First-principles data

Ti5Ru4Al (space group P4/mmm), (101) surface, 12.0 Å film by HISS -> theoretical energy band gap 0.0 eV
Ca4IrCu (space group C2/c), (001)-oriented surface, 10.6 Å thick film by HISS -> theoretical energy band gap 0.0 eV
Au2Ag3, (100) thin film, ca. 10 Å thick, outermost silver exchanged for zinc by DFT-HSE06 -> theoretical energy band gap 0.0 eV
Mg3CdZn2Te3S3 (space group Pm) by DFT-PBEsol -> theoretical energy band gap 0.8 eV
Ta2MoWIr6Co6 (space group Imm2) by mTASK -> theoretical energy band gap 0.0 eV
AuSn4Sb3 (space group Pmn21), (010)-oriented surface, 8.0 Å thick film by DFT-r2SCAN -> theoretical energy band gap 0.5 eV
Co2PtNi2 (space group R-3m), (10-11)-oriented surface, 4.4 Å thick film by PBEsol+DMFT -> theoretical energy band gap 0.0 eV
SrRhCoAs2 (space group I-4m2), (100)-oriented surface, 5.9 Å thick film by HSE12 -> theoretical energy band gap 0.0 eV
Ti6GaC (space group R-3), (11-20) surface, 3.9 Å film by DFT-PBEsol -> theoretical energy band gap 0.0 eV
WAl (space group P4/nmm), (101)-oriented surface, 11.3 Å thick film by DFT-HSE06 -> theoretical energy band gap 0.0 eV
NaAgF2 (space group C2/m), (100) surface, 10.9 Å film by HSEsol -> theoretical energy band gap 3.6 eV
MgHg2Zn2Te5 (space group I-4m2) by DFT-HSE06 -> theoretical energy band gap 1.1 eV
BaSr2O3 (space group Immm), (100)-oriented surface, 3.7 Å thick film by DFT-HSE06 -> theoretical energy band gap 2.9 eV
Zn7Al (space group I4/mmm) by DFT-HSE06 -> theoretical energy band gap 0.0 eV
CaScSe2 (space group P4/nmm) by vdW-DF-cx -> theoretical energy band gap 0.0 eV
alpha-Cu3V2O8 (space group P-1), (001) surface, 6.1 Å film by DFT-HSE06 -> theoretical energy band gap 2.6 eV [measured: bulk Cu3V2O8 (P-1): band gap = 2.18 eV (powder, diffuse reflectance)]
BaCaS2 (space group P63/mmc) by r2SCAN+rVV10+SOC -> theoretical energy band gap 2.4 eV
Mg3Y2 (space group P4/mmm), (110) surface, 7.9 Å film by HSEsol -> theoretical energy band gap 0.0 eV
IrPd2Sn4 (space group R-3m), (11-20)-oriented surface, 10.5 Å thick film by DFT-HSE06 -> theoretical energy band gap 0.0 eV
Mg10SeSTe8 (space group C222) by DFT-PBEsol -> theoretical energy band gap 2.1 eV
YWN3 (space group Ama2) by DFT-PBEsol -> theoretical energy band gap 1.4 eV
SrPdAuSn2 (space group P4/nmm), (100) surface, 9.3 Å film by DFT-HSE06 -> theoretical energy band gap 0.0 eV
RuB2 (space group Pmmn), (100)-oriented surface, 8.6 Å thick film by WC -> theoretical energy band gap 0.0 eV [measured: bulk RuB2 (orthorhombic layered, puckered boron honeycomb, Pmmn): band gap = 0 eV (metallic, no gap)]
Rb2Li2ZnCdSe4 (space group C222) by DFT-HSE06 -> theoretical energy band gap 2.7 eV